Formula; Symmetry; System; Functional; Remark; Result; lab value
Zr4HfTaMo2C8; C2/m; -2% isotropic strain within the (001) plane; r2SCAN; -; "lattice constant a 10.97 Å; lattice constant b 6.326 Å; lattice constant c 6.483 Å; density 9.053 g/cm³; mean distance to the nearest neighbour 2.240 Å; shortest distance from Zr to its first shell of neighbours 2.281 Å"; -
Cr3Si-type triniobium aluminide; -; -; r2SCAN; -; "lattice constant a 5.184 Å; density 7.286 g/cm³; mean distance to the nearest neighbour 2.669 Å"; a = 5.187 Å (Cr3Si type, as cast), density = 7.2 g/cm³
BaFeS2O8; P-3m1; +1.5% uniaxial strain along [0001]; HSE06; -; "lattice constant a 5.201 Å; lattice constant c 7.555 Å; density 3.615 g/cm³; mean distance to the nearest neighbour 1.643 Å; shortest distance from Ba to its first shell of neighbours 2.891 Å; longest distance from Ba to its first shell of neighbours 3.039 Å"; -
MnFe15; Pm-3m; -; r2SCAN; doubtful: the run may have ended in a false, metastable or unconverged electronic or spin state; "lattice constant a 5.768 Å; density 7.725 g/cm³; mean distance to the nearest neighbour 2.478 Å"; -
Cs3In3P2; R-3m; -; r2SCAN; -; "lattice constant a 6.065 Å; lattice constant c 25.41 Å; density 4.955 g/cm³; mean distance to the nearest neighbour 3.154 Å"; -
LaAuZnAs2; P3m1; -; r2SCAN; -; "lattice constant a 4.344 Å; lattice constant c 6.979 Å; density 8.022 g/cm³; mean distance to the nearest neighbour 2.668 Å"; -
Ti2TaMoC3; P-1; -; r2SCAN; -; "lattice constant a 5.328 Å; lattice constant b 6.151 Å; lattice constant c 6.155 Å; density 8.248 g/cm³; mean distance to the nearest neighbour 2.106 Å; shortest distance from C to its first shell of neighbours 2.088 Å"; -
AgGe2Te3; C2/m; Immm order; r2SCAN; -; "lattice constant a 7.175 Å; lattice constant b 12.56 Å; lattice constant c 4.177 Å; density 6.882 g/cm³; mean distance to the nearest neighbour 2.910 Å"; -
TiPt2SSe5; Cm; -; r2SCAN+D3(BJ); -; "lattice constant a 18.37 Å; lattice constant b 3.629 Å; lattice constant c 5.764 Å; density 7.477 g/cm³; mean distance to the nearest neighbour 2.467 Å; β of the conventional cell 91.07 °"; -
infinite-layer SrCuO2; P4/mmm; at 2 GPa; r2SCAN; -; "lattice constant a 3.891 Å; lattice constant c 3.418 Å; density 5.875 g/cm³; mean distance to the nearest neighbour 2.107 Å; shortest distance from O to its first shell of neighbours 1.946 Å; longest distance from O to its first shell of neighbours 1.946 Å"; "SrCuO2 (Cmcm) at ambient pressure: density = 5.32 g/cm³ (single crystal, X-ray density); SrCuO2 (P4/mmm) at ambient pressure: a = 3.926, c = 3.432 Å (powder)"
Ba2FeBiO6; Fm-3m; -; r2SCAN; not the ground state; "lattice constant a 8.292 Å; density 7.402 g/cm³"; -
NbAu4; I4/mmm; -; r2SCAN; -; "lattice constant a 2.926 Å; lattice constant c 20.43 Å; density 16.72 g/cm³; mean distance to the nearest neighbour 2.888 Å"; -
kesterite Cu2ZnGeTe4; -; uniaxially strained by +0.5% along [001]; r2SCAN; -; "lattice constant a 6.012 Å; lattice constant c 12.05 Å; density 5.913 g/cm³; mean distance to the nearest neighbour 2.581 Å; shortest distance from Te to its first shell of neighbours 2.556 Å; longest distance from Te to its first shell of neighbours 2.647 Å"; unstrained Cu2ZnGeTe4 (stannite, I-42m): density = 6.067 g/cm³ (300 K, X-ray)
Ta3ReS8; P-6m2; +1.5% biaxial strain in the (0001) plane; r2SCAN+D3(BJ); -; "lattice constant a 3.354 Å; lattice constant c 24.15 Å; density 6.953 g/cm³; mean distance to the nearest neighbour 2.457 Å; shortest distance from Ta to its first shell of neighbours 2.469 Å; longest distance from Ta to its first shell of neighbours 2.480 Å"; -
Al3Ga3S6TeSe2; Cm; +3% biaxial strain in the (001) plane; HSE06; -; "lattice constant a 13.31 Å; lattice constant b 11.48 Å; lattice constant c 5.358 Å; density 3.436 g/cm³; mean distance to the nearest neighbour 2.332 Å; shortest distance from Te to its first shell of neighbours 2.527 Å"; -
In6PAs5; C222; -; r2SCAN; -; "lattice constant a 6.075 Å; lattice constant b 18.22 Å; lattice constant c 6.076 Å; density 5.405 g/cm³; mean distance to the nearest neighbour 2.613 Å; shortest distance from In to its first shell of neighbours 2.577 Å"; -
Ga2Al4P5As; P3m1; -4.5% biaxial strain in the (0001) plane; HSE06; -; "lattice constant a 3.714 Å; lattice constant c 19.49 Å; density 3.403 g/cm³; mean distance to the nearest neighbour 2.318 Å; shortest distance from Al to its first shell of neighbours 2.311 Å; longest distance from Al to its first shell of neighbours 2.359 Å"; -
RhCo3Al4; P4/mmm; uniaxially strained by +1.5% along [001]; r2SCAN; -; "lattice constant a 2.856 Å; lattice constant c 11.61 Å; density 6.800 g/cm³; mean distance to the nearest neighbour 2.473 Å; shortest distance from Rh to its first shell of neighbours 2.556 Å; longest distance from Rh to its first shell of neighbours 2.970 Å"; -
Ba3CaLa2N4; Pm; at p = 6 GPa; r2SCAN; -; "lattice constant a 6.385 Å; lattice constant b 3.677 Å; lattice constant c 9.832 Å; density 5.784 g/cm³; mean distance to the nearest neighbour 2.540 Å; shortest distance from La to its first shell of neighbours 2.578 Å"; -
AgFe2SbTe4; Aem2; -2.4% isotropic strain within the (001) plane; PBEsol; -; "lattice constant a 8.496 Å; lattice constant b 8.569 Å; lattice constant c 12.57 Å; density 6.182 g/cm³; mean distance to the nearest neighbour 2.567 Å; shortest distance from Fe to its first shell of neighbours 2.491 Å"; -
CrPd3; I4/mmm; -2.4% isotropic strain within the (001) plane; PBEsol; -; "lattice constant a 3.752 Å; lattice constant c 15.70 Å; density 11.15 g/cm³; mean distance to the nearest neighbour 2.653 Å; shortest distance from Pd to its first shell of neighbours 2.653 Å; longest distance from Pd to its first shell of neighbours 2.729 Å"; -
americium dibromide; P21/c; -; PBEsol; doubtful; lattice constant a 6.873 Å; -
monoclinic Cu2SiS3; Cc; -; HSE06; -; "lattice constant a 6.349 Å; lattice constant b 11.23 Å; lattice constant c 6.300 Å; density 3.904 g/cm³; mean distance to the nearest neighbour 2.178 Å; β of the conventional cell 107.8 °"; a = 5.29, c = 10.156 Å (low-temperature form, 298 K, on the paper's own axes), density = 3.63 g/cm³ (low-temperature)
C12H4F4Cl2O2; P-1; at p = 1 GPa; r2SCAN+D3(BJ); -; "lattice constant a 5.482 Å; lattice constant b 5.479 Å; lattice constant c 9.376 Å; density 1.972 g/cm³; mean distance to the nearest neighbour 1.267 Å; shortest distance from C to its first shell of neighbours 1.081 Å"; -
YSiGe; P63/mmc; -; r2SCAN; -; "lattice constant a 4.230 Å; lattice constant c 7.889 Å; density 5.151 g/cm³; mean distance to the nearest neighbour 2.675 Å"; -
Ge6SSe2Te3; C2/m; at 1.5 GPa; r2SCAN; -; "lattice constant a 20.96 Å; lattice constant b 4.048 Å; lattice constant c 6.973 Å; density 5.997 g/cm³; mean distance to the nearest neighbour 2.802 Å; shortest distance from Se to its first shell of neighbours 2.787 Å"; -
Al3B4P5As2; Imm2; +0.75% isotropic strain within the (010) plane; r2SCAN; -; "lattice constant a 3.517 Å; lattice constant b 3.489 Å; lattice constant c 36.34 Å; density 3.194 g/cm³; mean distance to the nearest neighbour 2.159 Å; shortest distance from Al to its first shell of neighbours 2.299 Å"; -
Be2F3I; Cm; +0.5% uniaxial strain along [010]; HSE06+D3; -; "lattice constant a 11.62 Å; lattice constant b 4.652 Å; lattice constant c 4.773 Å; density 2.765 g/cm³; mean distance to the nearest neighbour 1.703 Å; shortest distance from Be to its first shell of neighbours 1.548 Å"; -
Fe2InO; I41/amd; -; PBEsol; not the ground state; "lattice constant a 4.648 Å; lattice constant c 11.31 Å; density 6.594 g/cm³; mean distance to the nearest neighbour 2.112 Å"; -
Cd6TiO8; Fm-3m; at p = 2 GPa; HSE06; -; "lattice constant a 9.285 Å; density 7.055 g/cm³; mean distance to the nearest neighbour 2.164 Å; shortest distance from Cd to its first shell of neighbours 2.321 Å; longest distance from Cd to its first shell of neighbours 2.346 Å; change in volume -1.427 %"; -
Ti3VCrN5; R3m; +1% isotropic strain within the (0001) plane; PBEsol; -; "lattice constant a 2.983 Å; lattice constant c 35.16 Å; density 5.819 g/cm³; mean distance to the nearest neighbour 2.073 Å; shortest distance from Ti to its first shell of neighbours 2.089 Å; longest distance from Ti to its first shell of neighbours 2.114 Å"; -
Co3PdPtNi3; Fmmm; -; r2SCAN; -; "lattice constant a 7.104 Å; lattice constant b 7.432 Å; lattice constant c 14.53 Å; density 11.33 g/cm³; mean distance to the nearest neighbour 2.531 Å"; -